Calculated properties

triclinic Al2As2Ga3InSb4 (space group P1, #1), +1% axial strain in the [010] direction by MACE-MPA-0 (machine-learned potential) → energy relative to the unstrained cell 0.617 meV/atom, uniaxial stress, positive in tension 0.692 GPa
ZnPb3O4 (space group Amm2) by PBEsol (remark: without LO-TO splitting) → highest zone-center phonon 454 cm-1
orthorhombic B2Pd2Sr (space group Fddd, #70) by PBEsol+DMFT → largest lasting moment of a d shell in the paramagnet 0.023 μB, largest instantaneous moment of a d shell 0.862 μB, mass enhancement of the quasiparticles 1.011
tetragonal Ba2CdNRu (space group P4/mmm, #123), in the Ba2RuZnN lattice by PBEsol → elastic constant C33 292.7 GPa, elastic constant C44 25.84 GPa, Poisson's ratio (Hill average) 0.310, longitudinal speed of sound in a polycrystal 4.015 km/s, transverse speed of sound in a polycrystal 2.106 km/s, elastic Debye temperature 242.8 K
rhombohedral CrN5Zr4 (space group R-3m, #166) by BEEF-vdW → magnetic moment 0.21 μB/atom
In5AlP2As4 (space group P4mm), -1% uniaxial strain along [110] by PBEsol → mean transverse strain 0.245 %
tetragonal CCr2PtW (space group P4/mmm, #123) by HSE06 → volume 12.9 Å³/atom
monoclinic Au2Ni (space group C2/m, #12) by HSE06 → density of states within about 0.2 eV of the Fermi level 0.247 states/eV per atom, spin polarisation near the Fermi level -14.26 %, largest spin moment on one atom 0.960 μB
monoclinic C4Se6 (space group P2_1/c, #14) by rVV10 → volume 22.2 Å³/atom
tetragonal BMg3N3 (space group P4/mmm, #123) by r2SCAN (remark: without LO-TO splitting) → highest zone-center phonon 1778 cm-1
BaPtSi3 (space group I4mm), -3% biaxial strain in the (001) plane by r2SCAN → density of states within about 0.2 eV of the Fermi level 0.292 states/eV per atom, energy relative to the unstrained cell 22.20 meV/atom, mean in-plane stress, positive in tension -6.252 GPa
orthorhombic C5H6IN3O2 (space group P2_12_12_1, #19), pressurized to 1 GPa by MN12-SX → calculated smallest direct gap 2.536 eV [observed: C5H6IN3O2 (P212121) at ambient pressure: optical gap = 2.53 eV (UV-Vis transmission cutoff)]